First-principles data

compound; space group; system; experiment; method; remark; result
orthorhombic MgPb; Pmma, orthorhombic; -; -; PBEsol; -; "lattice constant a 5.337 angstrom; b-axis lattice constant 3.544 angstrom; length of lattice vector c 5.338 angstrom; mass density 7.615 g/cm3; mean nearest-neighbor separation 3.199 angstrom; shortest interatomic distance 3.199 angstrom"
monoclinic Ta₆Mo (001); C2/m, monoclinic; t_film = 21.7 Å; -; PBEsol; -; surface energy 3.06 J m⁻²
tetragonal ordered Mg₂Si₀.₅Ge₀.₅; P4/mmm, tetragonal; Li_{Mg} defect, 1 out of 16; -; PET-OMat-S (machine-learned potential); -; substitution energy -0.05 eV
orthorhombic SnO; Pmn2₁, orthorhombic; two-dimensional crystal, N = 3 layers; -; LDA; -; hole effective mass (harmonic mean over directions) 2.140 m_e
tetragonal MoCoNiCu; I-4m2, tetragonal; -; -; PET-OMat-S (machine-learned potential); -; bulk modulus B_0 213 GPa
hexagonal Ba₂Ag₂CS; P-6m2, hexagonal; As_{C} defect, 1 out of 4; -; r2SCAN; doubtful: it includes the strain energy of another functional's geometry; substitution energy -4.36 eV
Ba6SiGeO10; I-42m; -; -; PBEsol; doubtful: the cell and its end members may not have kept one structure; energy of mixing ΔE_mix (reference states: Ba₃GeO₅ and Ba₃SiO₅, both in space group I4/mcm) 2.336 meV per atom
hexagonal NbReSi (10-10); P-62m, hexagonal; t_film = 17.8 Å; -; r2SCAN; -; workfunction 4.50 eV
MgTiO₃; -; Mg_{Ti}⁰ defect in a sheet, 30-atom simulation cell; -; r2SCAN; doubtful; electron affinity χ 4.78 eV
hexagonal Mg₂Ag₃In₃; P-6m2, hexagonal; Agᵢ⁰ defect, 24-atom simulation cell, with respect to the elemental phases; -; PBE; -; formation energy E_f 1.02 eV
tetragonal Zr₂N (100); P4₂/mnm, tetragonal; t_film = 10.7 Å; -; SevenNet-0 (machine-learned potential); -; surface energy 1.70 J m⁻²
trigonal ScCu₂InO₄; P-3m1, trigonal; V_{O}⁰ defect (site 2 of 2), 32-atom simulation cell, with respect to the elemental phases; -; LDA; -; formation energy E_f 4.45 eV
antifluorite Be2B; Fm-3m; (111) surface, 15.8 Å film; -; RPBE; -; density of states N(E) averaged over approximately E_F ± 0.2 eV 0.306 states/eV per atom
In3GaN3As; Pm; -; -; PBEsol; -; density of states N(E) averaged over approximately E_F ± 0.4 eV 0.116 states/eV per atom
GeAs; I4mm; neutral Ge interstitial, 32-atom cell; -; PBE; -; density of states N(E) averaged over approximately E_F ± 0.4 eV 0.303 states/eV per atom
orthorhombic ordered Ga₀.₈Al₀.₂P; Imm2, orthorhombic; Al_{P}⁰ defect (next to 4 Ga), 30-atom simulation cell, with respect to the elemental phases; -; LDA; doubtful: it includes the strain energy of another functional's geometry; formation energy E_f 2.77 eV
rhombohedral KInS₂; R-3m, rhombohedral; Fᵢ⁰ defect, 28-atom simulation cell, with respect to the elemental phases; -; SevenNet-l3i5+D3(BJ) (machine-learned potential); -; formation energy E_f -2.46 eV
rhombohedral WSSe; R3m, rhombohedral; two-dimensional crystal, N = 3 layers; -; LDA; doubtful; valence band maximum below the vacuum level 5.52 eV
rhombohedral KLaTe₂; R-3m, rhombohedral; -; a = 4.66, c = 24.41 Å; PBE; -; "lattice constant a 4.722 angstrom; length of lattice vector c 24.67 angstrom"
rhombohedral NaLiNb₂O₆; R3, rhombohedral; Hᵢ⁰ defect, 40-atom simulation cell; -; PBE; -; net spin magnetic moment per cell 1 μ_B
monoclinic ordered LiCl₀.₇₅Br₀.₂₅ (010); C2/m, monoclinic; t_film = 5.5 Å; -; PET-OMat-S (machine-learned potential); -; surface energy 0.33 J m⁻²
cubic ordered GaSb₀.₇₅P₀.₂₅; P-43m, cubic; -; -; PBE; doubtful: it includes the strain energy of another functional's geometry; energy of mixing ΔE_mix (reference states: GaSb and GaP, both in space group F-43m) 45.13 meV per atom
tetragonal Ca₂ZnN₂ (110); I4/mmm, tetragonal; t_film = 10.0 Å; -; PBE+D3(BJ); -; valence band maximum below the vacuum level 3.55 eV
rhombohedral GeTe (11-20); -; t_film = 10.6 Å; GeTe (R3m): electron affinity = 4.2 eV (2e+20 carriers per cm³, from Al-Al2O3-GeTe junction, tunnelling); RPBE; -; electron affinity χ 4.08 eV
2H-Si (0001); -; 15.9-Å-thick slab passivated with hydrogen; -; PBE; -; electron affinity χ 3.86 eV
PtNiSiGe; P21; (100) surface, 10.8 Å film; -; r2SCAN; -; density of states N(E) averaged over approximately E_F ± 0.2 eV 0.370 states/eV per atom
triclinic Al₃InGa₂Sb₆; P1, triclinic; -; -; r2SCAN; -; mean nearest-neighbour (NN) distance of aluminum for a coordination number of 4 2.681 angstrom
NiSb2; Pnnm; (001) surface, 9.7 Å film; -; PBE; -; theoretical band-gap energy 0.00 eV
monoclinic RuCoAl₂; P2₁, monoclinic; -; -; RPBE; doubtful: it includes the strain energy of another functional's geometry; formation energy from the elements -0.40 eV atom⁻¹
rock-salt AlAs; Fm-3m; neutral As vacancy, 54-atom cell, Al-rich; -; PET-MAD-S 1.6 (machine-learned potential); -; formation energy E_f 0.14 eV
alpha-Sn; Fd-3m; (111) surface, 15.1 Å film, hydrogen-capped; -; revPBE+D3(BJ); -; valence band maximum below the vacuum level 4.47 eV
3C-SiC; F-43m; (110) surface, 6.2 Å film, hydrogen-capped; bulk SiC (3C, F-43m): band gap = 2.2 eV (bulk); PBE; -; theoretical band-gap energy 2.44 eV